Computed values

[DFT (PBE)] α-manganese(II) sulfide: compression modulus = 77 GPa; vs measured: bulk modulus = 72 GPa
[r2SCAN meta-GGA] hexagonal tungsten mononitride in P-6m2, No. 187: E_f = -0.15 eV per atom; vs measured: formation enthalpy = -24.5 kJ/mol (δ, WC-type, 298 K)
[HSE06 hybrid DFT] vacancy-ordered double perovskite Cs2TeBr6 in Fm-3m: calculated electronic band gap = 2.51 eV; vs measured: optical gap = 1.9 eV (powder, absorption edge)
[HSE06 hybrid DFT] Na7O2Cl3 in I4/mmm: calculated min. direct gap = 3.58 eV
[r2SCAN meta-GGA] Ba3Al5 in R-3m, No. 166: volume = 29.1 Å³/atom
[r2SCAN meta-GGA] La4AsP2 in Cmc2_1, No. 36: largest atom-resolved magnetic moment = 0.09 μ_B, net magnetization = 0.04 T, unsigned degree of spin polarisation at EF = 6 %, ferromagnetic stabilization energy relative to the lowest competing magnetic order = 18 meV per magnetic atom
[r2SCAN meta-GGA] K2Cr5O12 in F-43m, No. 216: E_f = -2.12 eV per atom
[r2SCAN meta-GGA] Mn2NiCu2 in I4/mmm, No. 139: ρ = 7.83 g/cm³, E_hull (compound itself excluded from the hull) = 7 meV per atom, E_coh per atom = 3.92 eV per atom, DOS at EF = 0.36 per eV per atom
[r²SCAN+rVV10] NbMoSe4 in Pm, No. 6: E_f = -0.87 eV per atom
[r²SCAN+rVV10] Zn(OH)2·3H2O in C2, No. 5: volume = 7.0 Å³/atom
[r2SCAN meta-GGA] BaBeSi2O6 in Cc, No. 9: magnetic moment per atom = 0.00 μ_B/atom
[r2SCAN meta-GGA] Na2ZrWN4 in I-4, No. 82: magnetic moment per atom = 0.00 μ_B/atom
[r2SCAN meta-GGA] Ag2TcBr6 in Fm-3m, No. 225: magnetic moment per atom = 0.00 μ_B/atom
[r²SCAN+U] Sr3V2Re2O12 in P4/mmm, No. 123: magnetic moment per atom = 0.00 μ_B/atom
[DFT (PBE)] LaRhIn5 in P4/mmm, No. 123: ρ = 7.82 g/cm³, E_hull (compound itself excluded from the hull) = -22 meV per atom, E_coh per atom = 3.54 eV per atom, DOS at EF = 0.37 per eV per atom
[r2SCAN meta-GGA] LiLaCu2O4 in P4_2/mmc, No. 131: magnetic moment per atom = 0.00 μ_B/atom
[HSE06 hybrid DFT] KMo2Br7 in Fmm2, No. 42: calculated min. direct gap = 2.55 eV, ρ = 4.19 g/cm³
[r²SCAN+rVV10] KBiTi2O6 in R3: ρ = 6.00 g/cm³, E_hull (compound itself excluded from the hull) = 11 meV per atom, E_coh per atom = 5.75 eV per atom; vs measured: K0.5Bi0.5TiO3 (alloy, tetragonal, P4mm): density = 5.77 g/cm³ (ceramic, 298 K, X-ray density, powder XRD Rietveld)
[r2SCAN meta-GGA] Sr2MgIrO6 in C2/m, No. 12: magnetic moment per atom = 0.00 μ_B/atom
[r2SCAN meta-GGA] Li2CuRe3O12 in P-1, No. 2: magnetic moment per atom = 0.00 μ_B/atom
[r²SCAN+rVV10] terbium disulfide in P4/nmm, No. 129: E_f = -2.00 eV per atom
[r2SCAN meta-GGA] Mn2O(CN2) in C2, No. 5: max. AM spin splitting = 0.48 eV, mean altermagnetic band splitting = 0.127 eV, stabilization energy of the best altermagnetic state over the best non-altermagnetic state = 18.4 meV per magnetic atom
[r2SCAN meta-GGA] pyrite-type copper ditelluride: calculated electronic band gap = 0.00 eV; vs measured: band gap = 0 eV (a metal, no gap)
[r²SCAN+rVV10] Rb6AuBiTe in Imm2, No. 44: calculated min. direct gap = 0.63 eV
[HSE06 hybrid DFT] chromium sulfide chloride in Imma, No. 74: calculated min. direct gap = 1.14 eV
[r2SCAN meta-GGA] CsBaSb in Pnma: E_f = -1.01 eV per atom
[a fit to the RPA's screening (on r²SCAN's bands)] Li4Ca3Si2N6 in P-1, No. 2: range-separation parameter μ = 1.37 Å⁻¹
[r2SCAN meta-GGA] sodium iron trifluoride in R-3, No. 148 (remark: the magnetic order is undecided): largest atom-resolved magnetic moment = 3.46 μ_B, net magnetization = 0.73 T, ferromagnetic stabilization energy relative to the lowest competing magnetic order = 0.0 meV per magnetic atom; vs measured: NaFeF3 (Pnma): ordered moment = 4.242 μB (for Fe, powder neutron diffraction)
[DFT (PBE)] titanium trisulfide in P2_1/m, No. 11: calculated min. direct gap = 0.26 eV; vs measured: band gap = 1.07 eV (optical absorption)
[r²SCAN+U] Na2LiNi3O6 in P-1, No. 2: volume = 9.4 Å³/atom
[r2SCAN meta-GGA] RbMnCrS2 in Cccm: largest atom-resolved magnetic moment = 3.85 μ_B, net magnetization = 0.00 T
[HSEsol] BaPb2F6 in P31c: magnetic moment per atom = 0.00 μ_B/atom